Calculated properties

When NiCr2O4 (Fd-3m) is measured, the volume is 10.24 Å³/atom (302 K, diffraction). At the RPBE level, NiCr2O4 (Fd-3m) shows a mean atomic volume of 11 Å^3/atom. According to PBE+D3, Cs2Ba3(P2O7)2 (P212121) has a calculated bandgap of 5.0 eV. As measured, Cd3P2 (Pn-3m) has a volume of 22.25 Å³/atom (diffraction). At the DFT (r2SCAN) level, alpha-cadmium phosphide (P4$_{2}$/nmc) shows a mean atomic volume of 24 Å^3/atom. When Sr(NO3)2 (Pa-3) is measured, the volume is 13.09 Å³/atom (diffraction). At the DFT (PBE) level, cubic strontium nitrate (Pa$\bar{3}$) shows a mean atomic volume of 14 Å^3/atom. Experimentally, Cl1 O8 Pb2 Se2 V1 (P21) has a = 8.333, b = 5.317, c = 10.71 Å (single crystal, 293 K, single-crystal X-ray diffraction, on the paper's own axes). According to rev-vdW-DF2, monoclinic Cl1 O8 Pb2 Se2 V1 (P2$_{1}$) has an a of 8.354 Å, a b of 5.320 Å, a length of lattice vector c of 10.687 Å and a lattice angle β of 111.49 °. Experiment gives PbS (Fm-3m) a volume of 26.15 Å³/atom (diffraction). At the HSE06+D3 level, rock-salt lead(II) sulfide shows a mean atomic volume of 25 Å^3/atom. Experiment gives CuAl2O4 (Fd-3m) a formation enthalpy of -1824 kJ/mol, or -2.701 eV/atom (powder, DSC of the reaction with CO). According to RPBE, copper aluminate spinel has an enthalpy of formation of -2.1 eV/atom. According to PBE+D3, monoclinic Ba1 Nd2 O10 Ti3 (P2$_{1}$/m) has an enthalpy of formation of -3.3 eV/atom.